Calculated properties

[MACE-MPA-0 (machine-learned potential)] SrPd5 (space group P6/mmm): bulk modulus = 95 GPa
[CHGNet 0.3.0 (machine-learned potential)] GeSi2 (space group P3m1), at the lattice parameters of SnSi2: bulk modulus = 65 GPa
[rVV10] ordered Sn0.5Ge0.5O (space group P4/nmm): bulk modulus = 43 GPa
[DFT-PBE] Sc3AlGe (space group Pm-3m): bulk modulus = 61 GPa
[PET-OMat-S (machine-learned potential)] dhcp Al (space group P63/mmc): bulk modulus = 77 GPa [expt.: Al (Fm-3m): bulk modulus = 75 GPa (adiabatic)]
[PET-OMat-S (machine-learned potential)] Ge4SSeTe2 (space group C2/m): bulk modulus = 50 GPa
[PET-MAD-S 1.6 (machine-learned potential)] Na2LiAs3S6 (space group P2/m): bulk modulus = 63 GPa
[r2SCAN+D4] In3AlAs3Bi (space group Amm2): bulk modulus = 54 GPa
[MACE-MPA-0 (machine-learned potential)] Mg2ScAl3O8 (space group R-3m): bulk modulus = 172 GPa
[PET-MAD-S 1.6 (machine-learned potential)] In2GaSb3 (space group Imm2): bulk modulus = 44 GPa
[SCAN] Li2NaAs (space group Fm-3m): bulk modulus = 34 GPa
[DFT-PBEsol] Co3NiSi8 (space group Pm-3m): bulk modulus = 190 GPa
[DFT-PBE] HfSiO4 (space group F-43m): bulk modulus = 109 GPa
[PET-OMat-S (machine-learned potential)] Mg3Hg5Se2Te6 (space group R3m): bulk modulus = 35 GPa
[SevenNet-l3i5+D3(BJ) (machine-learned potential)] NaLiS2 (space group P63/mmc): bulk modulus = 41 GPa
[MACE-MPA-0 (machine-learned potential)] ordered Sn0.625Si0.375 (space group P-43m): bulk modulus = 59 GPa
[MACE-MPA-0 (machine-learned potential)] KLaZr2O6 (space group Pmm2): bulk modulus = 131 GPa
[SevenNet-0+D3(BJ) (machine-learned potential)] HfZr2SiO8 (space group C2/m): bulk modulus = 205 GPa
[rev-vdW-DF2] orthorhombic GeSe: bulk modulus = 28 GPa [expt.: bulk modulus = 37.9 GPa]
[PET-OMAD-S+D3(BJ) (machine-learned potential)] TlGaSSe (space group P-6m2): bulk modulus = 37 GPa
[PET-OMat-S (machine-learned potential)] NaCuS (space group P4/nmm), at the lattice parameters of NaCuSe: bulk modulus = 19 GPa
[DFT-PBE] BaSrHf2O6 (space group Cmmm): bulk modulus = 150 GPa
[PET-OMat-S (machine-learned potential)] B2Te5 (space group I4/m): bulk modulus = 27 GPa
[PET-MAD-S 1.6+D3(BJ) (machine-learned potential)] AgBiCl4 (space group C2/m): bulk modulus = 18 GPa
[DFT (LDA)] 1T-HfS2 (space group P-3m1): bulk modulus = 44 GPa [expt.: bulk modulus = 31.9 GPa]
[SevenNet-0 (machine-learned potential)] Zn2STe (space group P3m1): bulk modulus = 51 GPa
[DFT-r2SCAN] omega-phase Ti: bulk modulus = 118 GPa [expt.: bulk modulus = 107 GPa (equation of state from high pressure-temperature diffraction)]
[MACE-MPA-0 (machine-learned potential)] Cu2GaScO4 (space group P-3m1), at the lattice parameters of Cu2GaAlO4: bulk modulus = 222 GPa
[DFT-r2SCAN] CsCl-type CsI (space group Pm-3m): bulk modulus = 12 GPa [expt.: bulk modulus = 12.9 GPa (cesium chloride, single crystal, from stiffness constants)]
[SevenNet-l3i5 (machine-learned potential)] SrPbRu2O6 (space group Pmn21): bulk modulus = 165 GPa
[PET-OMAD-S (machine-learned potential)] Cd2ZnS2Se (space group P3m1): bulk modulus = 60 GPa
[DFT-PBE] SnSi5 (space group P3m1): bulk modulus = 74 GPa